DFT results

PBEsol gives MoVSi [#216] a crystallographic density Dx of 6.048 g/cm3, a mean distance to the closest neighbouring atom of 2.499 Å, a lattice parameter along the a axis of 5.771 Å and an average nearest-neighbor distance at the 8-coordinate V site of 2.499 Å. PBEsol predicts that Al3PAsBi [#44] has a computed minimum vertical band gap of 0.634 eV. HSE06@PBE predicts that NbSbO5 [#9] (ε_biax = -1.6% in the (001) plane) has a computed minimum vertical band gap of 3.909 eV. PBE predicts that CdHgSeTe [#160] (ε_biax = +2% in the (0001) plane) has a strain energy of 5.463 meV per atom and a mean biaxial stress (tension positive) of 1.364 GPa. GFN1-xTB (tight binding) predicts that WS2 [#194] (ε_biax = +2.4% in the (0001) plane) has a lowest optical phonon frequency at Γ (imaginary shown as negative) of 22.30 1/cm. HSE06 gives Au2BiScO4 [#164] a computed band gap of 2.2 eV. PBEsol gives TaNb4VN6 [#174] a computed band gap of 0.0 eV. PBE predicts that Ca2WMoO8 [#5] (-3.6% uniaxial deformation along [010]) has a harmonic average of the effective mass of holes over crystal directions of 3.362 m₀, a strain energy of 2.257 meV per atom and a longitudinal stress in uniaxial tension (+) or compression (−) of -1.174 GPa. PBEsol predicts that MgAlSe2I [#10] (shear strain of +5.4% between the [001] and [010] directions) has a mean distance to the closest neighbouring atom of 2.559 Å, a shortest Al–neighbor distance in the first coordination shell of 2.420 Å and a longest center-to-vertex distance in the Al coordination polyhedron of 2.530 Å. PBEsol predicts that marcasite-type OsP2 [#58] (remark: without LO-TO splitting) has a top zone-centre optical mode of 537 1/cm. PET-MAD-S 1.6+D3(BJ) (machine-learned potential) predicts that InGa5P5As [P3m1] (+2% uniaxial strain along [0001], other dimensions held) has a strain energy of 4.061 meV per atom and a longitudinal stress in uniaxial tension (+) or compression (−) of 3.022 GPa. PBE predicts that emplectite CuBiS2 has a longest center-to-vertex distance in the Bi coordination polyhedron of 2.701 Å. PBEsol gives MoCrSb4 [#10] (ε_biax = -1.5% in the (001) plane) an electronic density of states near the Fermi level (within about 0.4 eV) of 0.798 states/eV per atom, a maximum site-projected spin moment of 2.472 μB, a strain energy of 5.239 meV per atom and a mean biaxial stress (tension positive) of -2.410 GPa. r²SCAN predicts that Si2GeSn [#115] (-1% uniaxial deformation along [001]) has a strain energy of 0.743 meV per atom and a longitudinal stress in uniaxial tension (+) or compression (−) of -0.961 GPa. PBE predicts that CuO [#186] has an electronic density of states near the Fermi level (within about 0.2 eV) of 1.121 states/eV per atom and a mean carrier speed at the Fermi energy of 2.275 10⁵ m/s. PBE+D3(BJ) gives ZnSnS3 [#161] a crystallographic density Dx of 4.653 g/cm3, a mean distance to the closest neighbouring atom of 2.444 Å, a lattice parameter along the a axis of 6.363 Å, a lattice constant c of 17.12 Å and a shortest interatomic distance involving Sn of 2.512 Å. PBE predicts that SrPbTi2O6 [#99] has a static dielectric constant ε0 of 106. Experiment gives SrPbTi2O6 (alloy, P4mm) a static permittivity of 813 (298 K, dielectric measurement at 100 Hz). PBEsol gives MnSnNP [#156] (+1% [1-100] uniaxial strain, lateral dimensions fixed) an electronic density of states near the Fermi level (within about 0.2 eV) of 0.515 states/eV per atom, a mean carrier speed at the Fermi energy of 3.061 10⁵ m/s, a spin polarisation of the electronic states near the Fermi level of -26.88 %, a maximum site-projected spin moment of 2.037 μB, a strain energy of 0.525 meV per atom and a longitudinal stress in uniaxial tension (+) or compression (−) of 1.095 GPa. PBEsol gives Cd5SeTe4 [#160] a lattice parameter along the a axis of 4.538 Å, a lattice constant c of 55.49 Å, a crystallographic density Dx of 5.798 g/cm3 and a mean distance to the closest neighbouring atom of 2.757 Å. MACE-MPA-0 (machine-learned potential) predicts that FeMn2Ni3 [#99] has an elastic stiffness coefficient c44 of 123.7 GPa, a Hill-averaged Poisson ratio of 0.239, a polycrystalline longitudinal elastic wave velocity vl of 5.471 km/s, a transverse sound velocity vt of the polycrystalline aggregate of 3.205 km/s and a Debye temperature ΘD from the average sound velocity of 469.1 K. PET-OMat-S (machine-learned potential) predicts that SnTeO5 [Amm2] has a volume per atom of 15 Å³ per atom. MACE-MPA-0 (machine-learned potential) predicts that CaMgZnN2 [P2/c] has a volume per atom of 13 Å³ per atom. LDA gives SnSSe [#186] a volume per atom of 22 Å³ per atom. SevenNet-l3i5 (machine-learned potential) gives CdAlGaTe4 [#82] a GH of 13.99 GPa, a Hill-averaged Young's modulus of 35.20 GPa, an elastic stiffness coefficient c11 of 33.51 GPa, an elastic stiffness coefficient c12 of 14.62 GPa, an elastic stiffness coefficient c13 of 21.10 GPa and an elastic stiffness coefficient c33 of 41.85 GPa. vdW-DF-cx predicts that Li2SnWO6 [#146] has an electron effective mass of 0.73 m₀. PBE gives NbRuCo2 [#25] (+0.5% uniaxial deformation along [100]) an electronic density of states near the Fermi level (within about 0.4 eV) of 1.145 states/eV per atom, a strain energy of 0.158 meV per atom and a longitudinal stress in uniaxial tension (+) or compression (−) of 0.885 GPa. PBEsol gives Pb2TiSnO6 [Amm2] a volume per atom of 13 Å³ per atom. RPBE gives B2 PdMn [Pm-3m] (remark: doubtful) an electronic density of states near the Fermi level (within about 0.4 eV) of 0.568 states/eV per atom. PBE predicts that Co4B3 [#15] (ε_biax = +1.5% in the (100) plane) has a magnetic moment per atom of 0.2 μB/atom. PBEsol0 predicts that TaVO5 [Cm] has a computed band gap of 3.8 eV. PBEsol predicts that Ru7Co [#123] (+0.8% uniaxial deformation along [001]) has a volume per atom of 13 Å³ per atom. PBEsol predicts that CdSi2 [#166] has a ΔEf of 0.3 eV atom⁻¹.